{"compound": "C4H9NSe3", "space_group": "P212121", "method": "DD-PBE0", "theoretical minimum direct band gap [eV]": 2.789}
{"compound": "triclinic C4H5BrClN3", "space_group": "P-1", "system": "under 1.5 GPa", "method": "HISS", "theoretical minimum direct band gap [eV]": 3.687}
{"compound": "rhombohedral Sb2Se2Te", "space_group": "R3m", "system": "applied [11-20]–[0001] shear of +1.2%", "method": "HSE06+D3", "theoretical minimum direct band gap [eV]": 0.651, "E_strain [meV per atom]": 0.016, "shear stress [GPa]": 0.186}
{"compound": "monoclinic GaAl3P3As", "space_group": "Pm", "method": "HSE06", "theoretical minimum direct band gap [eV]": 2.171, "reciprocal of the direction-averaged inverse hole effective mass [m₀]": 0.286}
{"compound": "tetragonal Sr2Ca2Sb2Se", "space_group": "I4/mmm", "system": "under 1 GPa", "method": "PBEsol0", "theoretical minimum direct band gap [eV]": 2.180}
{"compound": "triclinic C3H5NS2", "space_group": "P-1", "system": "under 3 GPa", "method": "PBE0", "theoretical minimum direct band gap [eV]": 4.349}
{"compound": "stolzite (lead tungsten oxide)", "system": "+0.5% [001] uniaxial strain", "method": "HSEsol", "theoretical minimum direct band gap [eV]": 4.562, "observed": "unstrained PbWO4 (I41/a): optical gap 4.2 eV (room-temperature reflectance maximum)"}
{"compound": "Cl", "space_group": "Cmce", "method": "r2SCAN+D3(BJ)", "theoretical minimum direct band gap [eV]": 2.737}
{"compound": "monoclinic Te2O2SeS", "space_group": "Pm", "system": "-2% (001) biaxial strain", "method": "HSE06+D3", "theoretical minimum direct band gap [eV]": 2.680, "median optical transition energy [eV]": 5.316}
{"compound": "monoclinic Rb2Te5", "space_group": "C2/m", "method": "HSE12s", "theoretical minimum direct band gap [eV]": 1.299}
{"compound": "LaFCl2", "space_group": "P63/mmc", "system": "-1.6% biaxial strain in the (0001) plane", "method": "vdW-DF-C09", "theoretical minimum direct band gap [eV]": 4.176}
{"compound": "trigonal Sr3Ga3Si2SbO14", "space_group": "P321", "method": "WC", "theoretical minimum direct band gap [eV]": 3.728}
{"compound": "triclinic C3H6N8", "space_group": "P-1", "system": "under 1.5 GPa", "method": "SCAN+rVV10", "theoretical minimum direct band gap [eV]": 4.380}
{"compound": "Rb3RhH6", "space_group": "Fm-3m", "system": "at 1.5 GPa", "method": "DSH", "theoretical minimum direct band gap [eV]": 6.216}
{"compound": "rhombohedral ZrTiNi2Si2", "space_group": "R3m", "system": "lattice fixed to that of ZrTiPt2Si2", "method": "LDA", "theoretical minimum direct band gap [eV]": 0.928}
{"compound": "trigonal SiGe", "space_group": "P3m1", "method": "HSE06", "theoretical minimum direct band gap [eV]": 1.307, "arithmetic mean of the Voigt and Reuss shear moduli [GPa]": 63.08, "Hill Young's modulus EH [GPa]": 151.8, "elastic stiffness coefficient c11 [GPa]": 177.3, "elastic stiffness coefficient c12 [GPa]": 46.46, "elastic stiffness coefficient c13 [GPa]": 31.57}